DFT results

Within r²SCAN+U+rVV10, V2O3F (Cmcm) is found to have a maximum on-site magnetic moment of 1.46 Bohr magnetons, a magnetisation μ_0M of 0.55 T and an energy change from FM to the most stable non-FM ordering of 2 meV per magnetic atom. Within r²SCAN, La4Mn2P2O5 (P-4m2) is found to have a maximum on-site magnetic moment of 3.71 Bohr magnetons and a magnetisation μ_0M of 0.00 T. Within r²SCAN, Ba2Hg (P4/mmm) is found to have a volumetric mass density of 5.76 g/cm³, a formation energy with respect to competing phases of 29 meV atom⁻¹, a cohesive energy of 1.92 eV/atom and a D(E_F) of 0.88 per eV per atom. Within r²SCAN, WIrB (Pnma) is found to have a volumetric mass density of 17.95 g/cm³, a formation energy with respect to competing phases of 128 meV atom⁻¹, a cohesive energy of 7.34 eV/atom and a D(E_F) of 0.23 per eV per atom. Pb2MnVO6 (Cm) was studied in r²SCAN+U+rVV10, where its enthalpy of formation equals -1.85 eV/atom. CeNi2Sn2 (I4/mmm) was studied in r²SCAN, where its enthalpy of formation equals -0.48 eV/atom. CuCoP2O7 (P1) was studied in r²SCAN+U, where its magnetic moment equals 0.00 μB/atom. In the lab, GeS2 (P21/c) shows a formation enthalpy of -125 kJ/mol (at 298 K, by fluorine bomb calorimetry). Within HSEsol, GeS2 (Fdd2) is found to have an enthalpy of formation of -0.40 eV/atom. Within r²SCAN linear response, mean field, Ca3Cu2O4Br2 (I4/mmm) is found to have a linear-response MFA antiferromagnetic transition temperature T_N of 440 K. CsHg5Cl11 (C2/m) was studied in GGA-PBE, where its average volume per atom equals 34.9 Å³ per atom. Within GGA-PBE, CsNi3S4 (P6/mmm) is found to have an enthalpy of formation of -0.60 eV/atom. Li2FeN (P6/mmm) was studied in GGA-PBE, where its average volume per atom equals 10.7 Å³ per atom. Within HSE, LaTaO4 (I41/a) is found to have an enthalpy of formation of -3.35 eV/atom. Within HSE, AgBaSF (P4/nmm) is found to have an average volume per atom of 21.2 Å³ per atom. In the lab, RbFeO2 (Pbca) shows a volume of 16.86 Å³/atom (298 K, diffraction). RbFeO2 (P212121) was studied in r²SCAN, where its average volume per atom equals 16.9 Å³ per atom. Within r²SCAN, CdRh2Se4 (Fd-3m) is found to have a calculated electronic band gap of 0.67 eV.